When Cu2Bi2SrBaS6 (space group Amm2, orthorhombic) is calculated with MS2 (remark: doubtful: it includes the strain energy of another functional's geometry), the ΔEf is -0.96 eV/atom.
We ran mBEEF on AlGa3P3Sb (space group R3m, rhombohedral) (remark: doubtful: it includes the strain energy of another functional's geometry) and found that its ΔEf is -0.41 eV/atom.
When W2Ti2C3 (space group C2/m, monoclinic) is calculated with HSE06 hybrid DFT (remark: doubtful: it includes the strain energy of another functional's geometry), the ΔEf is -0.61 eV/atom.
We ran DFT-LDA on Hg5Zn3Se4Te4 (space group Cm, monoclinic) (remark: doubtful: it includes the strain energy of another functional's geometry) and found that its ΔEf is -0.26 eV/atom.
We ran rVV10 on HfSTe (space group P2/m, monoclinic) and found that its ΔEf is -1.21 eV/atom.
When Hf2AlGe4 (space group P-4m2) is calculated with r2SCAN meta-GGA, the ΔEf is -0.35 eV/atom.
When SnGeSeS (space group Pc, monoclinic) is calculated with rev-vdW-DF2, the ΔEf is -0.42 eV/atom.
When Pd3Se (space group I-4, tetragonal) is calculated with TM (remark: doubtful: it includes the strain energy of another functional's geometry), the ΔEf is -0.17 eV/atom.
We ran r²SCAN+SOC on TiNb3C2Ge2 (space group P3m1, trigonal) (remark: doubtful: it includes the strain energy of another functional's geometry) and found that its ΔEf is -0.69 eV/atom.
We ran DFT (PBEsol) on orthorhombic PbCsCl3 (space group Pnma, orthorhombic) and found that its ΔEf is -1.57 eV/atom.
When Zn2Ag3Sc (space group P63/mmc, hexagonal) is calculated with DFT (PBEsol), the ΔEf is -0.18 eV/atom.
When GaCsBr4 (space group Pnma, orthorhombic) is calculated with MS0 (remark: doubtful: it includes the strain energy of another functional's geometry), the ΔEf is -1.41 eV/atom.
When Co4NbTa3P4 (space group Pm, monoclinic) is calculated with SevenNet-l3i5 (machine-learned potential), the ΔEf is -0.87 eV/atom.
We ran r2SCAN meta-GGA on PdAu5Cu8 (space group Cmmm) and found that its ΔEf is -0.04 eV/atom.
We ran WC on CoRu2Mo (space group P-6m2, hexagonal) (remark: doubtful: it includes the strain energy of another functional's geometry) and found that its ΔEf is 0.14 eV/atom.
We ran MACE-MPA-0 (machine-learned potential) on Al2In4B2Sb7As (space group Imm2, orthorhombic) and found that its ΔEf is 0.13 eV/atom.
We ran PBEsol+D3 on Al4S4TeSe (space group Cm) (remark: doubtful: it includes the strain energy of another functional's geometry) and found that its ΔEf is -0.92 eV/atom.
We ran PET-MAD-S 1.6 (machine-learned potential) on PtIrZr4 (space group P4/mcc, tetragonal) and found that its ΔEf is -0.77 eV/atom.
We ran r2SCAN meta-GGA on Fe11CoB4 (space group Pm) and found that its ΔEf is -0.15 eV/atom.
When SnNb2O6 (space group C2/m, monoclinic) is calculated with HSE06 hybrid DFT, the ΔEf is -2.44 eV/atom.
When cubic TiS2 (space group Fd-3m) is calculated with r2SCAN meta-GGA, the ΔEf is -1.51 eV/atom. Measurements on TiS2 (P-3m1) find a formation enthalpy of -407 kJ/mol, or -1.406 eV/atom (powder, thermochemical tables of Kubaschewski et al.).
When Cd2MgS3 (space group Cmc21, orthorhombic) is calculated with WC (remark: doubtful: it includes the strain energy of another functional's geometry), the ΔEf is -0.94 eV/atom.
We ran r2SCAN meta-GGA on CsHS2O7 (space group P-1, triclinic) and found that its ΔEf is -1.53 eV/atom.
When PdNi3Ba2P8 (space group P-4m2, tetragonal) is calculated with r2SCAN meta-GGA, the ΔEf is -0.76 eV/atom.